double perovskite Cs2NaInCl6: theory against experiment

Highest zone-center phonon (calculated without LO-TO splitting). In the lab it is 294.6 cm⁻¹ (single crystal, Raman spectroscopy) and 292 cm⁻¹ (powder, Raman spectroscopy). Calculations give 285.4 cm⁻¹ with GGA-PBEsol, 298 cm⁻¹ with r2SCAN+rVV10, 288.3 cm⁻¹ with r2SCAN meta-GGA, 267.9 cm⁻¹ with GGA-PBE, 292.2 cm⁻¹ with PBEsol+D4, 284.9 cm⁻¹ with PET-OMAD-S (machine-learned potential) and 283.6 cm⁻¹ with HSE06 hybrid DFT.

Band gap. Measurements give 4.9 eV (optical gap, powder, UV-vis absorption). Calculations give 4.57 eV with HSE06 hybrid DFT, 5.31 eV with mTASK, 3.35 eV with revPBE, 3.07 eV with PBEsol+SOC, 4.58 eV with HSEsol, 5.84 eV with GLLB-SC, 4.55 eV with B1WC, 3.09 eV with GGA-PBEsol, 3.73 eV with r2SCAN meta-GGA, 2.97 eV with GGA-PBE, 5.73 eV with GW (G0W0@PBE), 3.77 eV with r2SCAN+rVV10, 2.84 eV with DFT-LDA and 6.69 eV with DD-RSH-CAM with spin-orbit coupling.

Lattice constant a. Measurements give 10.536 Å (powder X-ray diffraction). Calculations give 10.55 Å with r2SCAN meta-GGA, 10.49 Å with GGA-PBEsol and 10.75 Å with GGA-PBE.